DFT results

* pyrochlore yttrium zirconate, -0.8% biaxial strain in the (001) plane: r2SCAN+rVV10 volume per atom 12.9 Å³ per atom
* LaNbO4 (space group P-4m2): SevenNet-0 (machine-learned potential) lowest optical phonon frequency at Γ (imaginary shown as negative) -186.3 1/cm
* GeZr2TiO8 (space group Pmm2), on the lattice of HfZr2TiO8: mBJ me* 0.82 m_0
* LuAlO3 (LuAP) (space group R32): MACE-MPA-0+D3(BJ) (machine-learned potential) volume per atom 10.9 Å³ per atom
* WS3 (tungsten trisulfide) (space group P4/nmm): DFT-PBEsol (remark: without LO-TO splitting) top zone-centre optical mode 537 1/cm
* CTiO4 (space group F-43m): MACE-MPA-0 (machine-learned potential) lowest optical phonon frequency at Γ (imaginary shown as negative) -107.5 1/cm
* SnSiO4 (space group F-43m), at 5 GPa: B3LYP calculated band gap 5.30 eV
* ZrHfAl4C5 (space group R3m), +1.6% biaxial strain in the (0001) plane, other dimensions held: DFT-PBE mean density of states in a window of roughly ±0.4 eV centred on EF 0.155 states/eV per atom, E(ε) − E(0) 9.145 meV atom⁻¹, mean in-plane stress (negative in compression) 7.368 GPa
* orthorhombic zinc germanium nitride (space group Pna21), -1.5% biaxial strain in the (100) plane, other dimensions held: DFT-PBE calculated band gap 1.86 eV [measured: unstrained ZnGeN2 (orthorhombic, Pna21): band gap = 3.3 eV]
* LaYO3 (lanthanum yttrium oxide) (space group P3m1), at 2.5 GPa: DFT-PBEsol total (electronic + ionic) dielectric constant 21.1 [measured: LaYO3 (Pnma): static permittivity = 29 (film, La2O3 and Y2O3 combined 1:1)]
* LuNbO4 (lutetium niobate) (space group I41/amd): MACE-MPA-0 (machine-learned potential) lowest optical phonon frequency at Γ (imaginary shown as negative) 42.02 1/cm
* V2Sn3O8, 2D sheet, +3.6% biaxial strain in its plane: DFT-PBEsol calculated band gap 2.18 eV
* ZnSiN2 (zinc silicon nitride) (space group P3m1), +1.2% biaxial strain in the (0001) plane: PET-OMAD-S (machine-learned potential) lowest optical phonon frequency at Γ (imaginary shown as negative) 190.4 1/cm
* baddeleyite (zirconium dioxide), +1.5% biaxial strain in the (001) plane: HSE06@PBE calculated direct gap Eg,dir 5.520 eV [measured: unstrained ZrO2 (monoclinic, P21/c): smallest direct gap = 5.3 eV (electron energy loss spectroscopy)]
* CsCl-type cesium auride, -2.4% uniaxial strain along [001]: DFT-PBE volume per atom 41.2 Å³ per atom [measured: unstrained CsAu (Pm-3m): volume = 38.71 Å³/atom (diffraction)]
* SnSiTe (space group P4/nmm), +2.4% biaxial strain in the (001) plane: rVV10 mean density of states in a window of roughly ±0.2 eV centred on EF 0.498 states/eV per atom, mean in-plane stress (negative in compression) 2.061 GPa
* Ga5P2As2Sb (space group Imm2): DFT-PBEsol harmonic mean of the directional hole effective masses 0.101 m_0, Voigt–Reuss–Hill shear modulus 42.98 GPa, Young's modulus (Voigt–Reuss–Hill average) 107.1 GPa, isotropic Poisson ratio (VRH) 0.246, HV (empirical estimate) 6.490 GPa
* HfTiN2 (space group C2/m): DFT-PBEsol mean density of states in a window of roughly ±0.4 eV centred on EF 0.389 states/eV per atom
* MnZnSSe (space group R3m): DFT-PBEsol (remark: not the ground state) formation energy per atom -0.41 eV/atom
* TiSc2SrO6 (space group Imm2): DFT-PBEsol aggregate shear-wave velocity VS 3.425 km s⁻¹, Debye temperature from elastic wave velocities 496.1 K
* AuAgK4P2 (space group C2/m), C2/m order with 33% unlike pairs: PET-MAD-S 1.6 (machine-learned potential) configurational energy relative to the ordered C2/m structure containing 100% unlike pairs 3.052 meV atom⁻¹
* WNiSi (space group Amm2), at 6 GPa: DFT-PBEsol longest Ni bond length in the first coordination shell 2.743 Å, volumetric change -2.090 %
* Sn2Ni3Ag3 (space group Pm): DFT-PBEsol formation energy per atom -0.01 eV/atom
* Pb3La5 (space group P63/mcm), +2.4% biaxial strain in the (0001) plane: DFT (r2SCAN) cell parameter a 9.815 Å, unit cell dimension c 6.988 Å, crystallographic density Dx 7.497 g/cm³, average nearest-neighbour interatomic distance 3.374 Å, shortest bond length from La to its first coordination sphere 3.334 Å, longest La bond length in the first coordination shell 4.245 Å